First-principles data

rhombohedral Mo1 V4 (#166), under 16 GPa / HSE / calculated band-gap energy 0.00 eV
monoclinic Ag1 Lu1 Se2 (#10) / GGA-PBEsol / electron effective mass m* 0.16 m_e
rhombohedral ordered In₀.₆Ga₀.₄As₀.₂P₀.₈ (#160) / HSE / calculated band-gap energy 0.93 eV
monoclinic ordered Ba₂Sn₀.₅Si₀.₅O₄ (#6) / r²SCAN / max. Γ phonon freq. (computed cell) 879.4 cm^-1
cubic Ba1 Ca1 O6 Ra1 W1 (#216) / r²SCAN / electron effective mass m* 0.82 m_e
Heusler HfCo₂Sn (#225) / r²SCAN / magnetic moment 0.50 μB per atom [experimental value: saturation moment per atom = 0.388 μB (L2_1)]
tetragonal Ca2 La1 Ni1 Sr1 (#123), -2.25% (100) biaxial strain, out-of-plane dimension fixed / SevenNet-l3i5 (machine-learned potential) (remark: without LO-TO splitting) / highest-frequency Γ mode without LO–TO splitting 212 cm^-1
trigonal As1 Cl1 Se1 (#156) / AFQMC / crystal binding energy relative to isolated atoms 2.694 eV per atom
delafossite silver aluminium oxide (#166), (0001) biaxial strain, ε = +0.5% / HSE / calculated band-gap energy 2.84 eV [experimental value: unstrained AgAlO2 (3-layer polytype, R-3m): band gap = 3.2 eV (powder, diffuse reflectance)]
cubic aluminum orthoniobate (#216), under 4 GPa / HSE / calculated band-gap energy 6.63 eV
MgMoN2 (P63/mmc), +1% uniaxial strain along [0001] / HSE / calculated band-gap energy 1.32 eV
tetragonal Al1 Ca1 Si1 (#109) / HSE (remark: doubtful: it includes the strain energy of another functional's geometry) / formation energy from the elements -0.38 eV per atom
rhombohedral B1 Ga1 P2 (#160), -1.5% [11̄00] uniaxial strain / HSE06+D3(BJ) / calculated direct band gap 2.078 eV
hexagonal Al3 Au2 Cu1 Y3 (#189) / r²SCAN / crystallographic density Dx 7.340 g/cm3 / ⟨dNN⟩ 2.779 Å / cell length a 7.345 Å / c-axis length 3.898 Å / mean bond length between the Au site and its 9 nearest neighbours 2.939 Å
trigonal bismuth thioiodide (#156) / r2SCAN+D3(BJ) / atomic volume 32.8 Å^3/atom [experimental value: BiSI (Pnma): volume = 29.62 Å³/atom (diffraction)]
HfAu4 (I4/m), +0.5% uniaxial strain along [001] / PET-OMat-S (machine-learned potential) / total energy per atom referenced to zero strain 0.066 meV/atom / uniaxial tensile stress (negative in compression) 0.235 GPa
γ-TiCu (#129), [100]–[001] shear strain: +1.5% / DFT-LDA / calculated band-gap energy 0.00 eV
orthorhombic OsB2 (Pmmn), -2% biaxial strain in the (001) plane / r²SCAN / atomic volume 8.9 Å^3/atom [experimental value: unstrained OsB2 (Pmmn): volume = 9.18 Å³/atom (diffraction)]
fluorite-type strontium difluoride / revM06 / calculated band-gap energy 10.66 eV
Zn2GeO4 (I-42m) / r2SCAN+D3(BJ)-ATM / lowest Γ-point phonon frequency excluding acoustic modes (imaginary reported as negative) 139.4 cm^-1 / one-third of the trace of the high-frequency dielectric tensor 3.352 / long-wavelength refractive index n∞ averaged over polarisation directions 1.831 / refractive index difference ne − no 0.014 [experimental value: Zn2GeO4 (R-3): refractive index = 1.769 (at 589 nm, middle principal value)]
tetragonal Cu1 Ga1 Mg2 Sr1 (#107), fixed SrMg₂AuGa cell / GGA-PBEsol / ρ × λ parallel to the c axis 11.52 10⁻¹⁶ Ω m²
trigonal ordered Ga₀.₇₅Al₀.₂₅N (#156), +2.4% (0001) biaxial strain, out-of-plane dimension fixed / HSE / calculated band-gap energy 3.30 eV [experimental value: Ga0.75Al0.25N (alloy, P63mc): band gap = 3.95 eV (film, 106 nm, 300 K, spectroscopic ellipsometry)]
orthorhombic Cd1 O3 Sr2 (#71) / r²SCAN / εs 31.6
monoclinic ordered K₀.₅Na₀.₅MgGe₂O₅F (#12), fixed KNaMg₂Si₄O₁₀F₂ cell / SOGGA11 / calculated direct band gap 4.662 eV